First-principles data

compound  symmetry  case  functional  remark  result  expt.
Al  -  (0001) film, about 7 Å thick, with Co for the outermost Al  GGA-PBEsol  doubtful  net magnetization 0.51 μB/atom  -
ordered Hf0.5Ti0.5N (11-20)  P-6m2, hexagonal  4.5 Å thin film  PET-MAD-S 1.6 (machine-learned potential)  -  E_surf 2.87 J/m²  -
Li2GaPTe  -  thin film exposing the (110) face, slab thickness of about 10 Å, surface indexed in the ordered cell  revPBE  -  E_vac − E_F 4.40 eV  -
Ag  -  (111) film, about 12 Å thick, with Cu for the outermost Ag  revPBE  -  average DOS within approximately ±0.2 eV of the Fermi level 0.308 states/eV per atom  -
ordered Si1.5Ge0.5C (1 0 0)  Imm2, orthorhombic  6.2 Å thin film  GGA-PBEsol  -  valence band maximum below the vacuum level 5.18 eV  -
protactinium nitride  Fm-3m, cubic  Y replacing Pa (Y_Pa), substituted fraction x = 1/27  GGA-PBEsol  -  energy of substitution -0.22 eV  -
aluminum arsenide  -  -  DFT-LDA  -  incompressibility 74 GPa  bulk modulus 77 GPa (zincblende)
Hf2GeSiO8  I-4, tetragonal  Ta replacing Hf (Ta_Hf) (site 1 of 2), substituted fraction x = 1/4  GGA-PBE  -  total magnetic moment per cell 1 μ_B; largest atomic spin magnetic moment 0.689 μ_B  -
antimony sulfide  C2/m, monoclinic  freestanding sheet, number of layers: 2  PBE+D3(BJ)  -  calculated lowest direct bandgap 1.042 eV  bulk Sb2S3 (Pnma): smallest direct gap 1.72 eV (single crystal, direct, optical absorption)
SnSSe  Cm, monoclinic  freestanding sheet, number of layers: 2  r2SCAN+rVV10  -  calculated band gap 1.11 eV  SnSSe (alloy, P-3m1): band gap 1.59 eV (nanostructure, diffuse reflectance)
Cd2Zn2Te3Se  R3m  -  PBE+D3(BJ)  doubtful: it includes the strain energy of another functional's geometry  ΔE_f -0.33 eV per atom  -
Ta4Cr3WN8  P-6m2, hexagonal  -  MS2  -  average DOS within approximately ±0.4 eV of the Fermi level 0.264 states/eV per atom; degree of spin polarisation around E_F 70.92 %; largest atomic spin magnetic moment 1.470 μ_B  -
Cd2Hg2SeTe3  R3m, rhombohedral  Al replacing Hg (Al_Hg) (next to 4 Te), substituted fraction x = 1/8  SevenNet-l3i5 (machine-learned potential)  -  energy of substitution -0.67 eV  -
cobalt  -  thin film exposing the (0001) face, ca. 10 Å thick, outermost cobalt exchanged for palladium  DFT-LDA  -  E_vac − E_F 5.41 eV  -
Au  Fm-3m  -  r2SCAN+rVV10  -  volume 17.3 Å³/atom  volume 16.96 Å³/atom (diffraction)
In7P2As5  R3m, rhombohedral  neutral In vacancy defect (Vac_In) (site 2 of 7), 42-atom cell, chemical potentials of the pure elements  r²SCAN  doubtful  ΔE_f 4.03 eV  -
ordered W0.75Mo0.25Se2  Pmm2, orthorhombic  neutral W vacancy defect (Vac_W) (site 1 of 3), supercell of 24 atoms  GGA-PBE  doubtful: the moment doesn't fit the electron count, so bands are partly filled on this k-mesh  calculated energy gap between occupied and unoccupied states 0.000 eV  -
WSTe  R3m, rhombohedral  freestanding sheet, 1L  HSE  -  calculated lowest direct bandgap 2.248 eV  -
Pt2AgZn (1 1 0)  P4/mmm, tetragonal  6.1 Å thin film  GGA-PBEsol  -  E_vac − E_F 5.09 eV  -
SrMgC2O6  Pmc21, orthorhombic  -  r²SCAN  -  ΔE_f -2.28 eV per atom  -
HfZrSnSe6  Cm  -  PBE+D3(BJ)  -  average interlayer distance d 6.077 Å  -
LiMg2Pt (1 1 0)  Fm-3m, cubic  6.8 Å thin film  SevenNet-l3i5 (machine-learned potential)  -  E_surf 0.64 J/m²  -
berndtite (tin disulfide)  P-3m1, trigonal  freestanding sheet, number of layers: 3  PET-OMAD-S+D3(BJ) (machine-learned potential)  -  cleavage energy E_cl 0.52 J/m²  -
Ga3AsP2O12  C2, monoclinic  -  GGA-PBEsol  -  CBM effective mass 0.59 m0  -
VNbC2 (1 1 0)  P4/mmm, tetragonal  6.5 Å thin film  GGA-PBEsol  doubtful: it includes the strain energy of another functional's geometry  E_surf 1.60 J/m²  -
RuCoNi  P3m1  -  MACE-MPA-0 (machine-learned potential)  without LO-TO splitting  maximum zone-center phonon frequency (no LO-TO splitting) 240 1/cm  -
ordered Sc0.6Al0.4N  R-3m, rhombohedral  Zn replacing Al (Zn_Al), Zn doping level: 25%  GGA-PBEsol  -  lattice parameter a 3.082 Å; c 37.27 Å; ⟨d⟩ from the doped site to its 6 NNs 2.197 Å; change in cell volume per atom 1.743 %  -
KScO2 (11-20)  R-3m, rhombohedral  7.9 Å thin film  MACE-MPA-0 (machine-learned potential)  -  E_surf 0.94 J/m²  -
B3 magnesium oxide  -  -  PET-OMat-S (machine-learned potential)  -  shear modulus (VRH average) 52.72 GPa; Young's modulus (Voigt–Reuss–Hill average) 136.9 GPa; elastic stiffness coefficient c11 150.5 GPa; elastic stiffness coefficient c12 94.86 GPa; elastic stiffness coefficient c44 80.76 GPa  MgO (Fm-3m): Young's modulus 332 GPa (298 K, Irtran 5); MgO (periclase (rocksalt), Fm-3m): shear modulus 130.2 GPa (298 K, adiabatic)
WMo2 (0 1 0)  Fmmm, orthorhombic  6.7 Å thin film  GGA-PBE  -  average DOS within approximately ±0.2 eV of the Fermi level 0.893 states/eV per atom  -
rock-salt MgS  Fm-3m  (001) surface, 15.5 Å film  r²SCAN  -  calculated lowest direct bandgap 3.758 eV  -
Hf3Ge2SiN8  C2/m  -  DFT-LDA  doubtful: it includes the strain energy of another functional's geometry  mixing enthalpy with respect to R-3m Ge5SiN8 and R-3m Hf5SiN8 122.0 meV atom⁻¹  -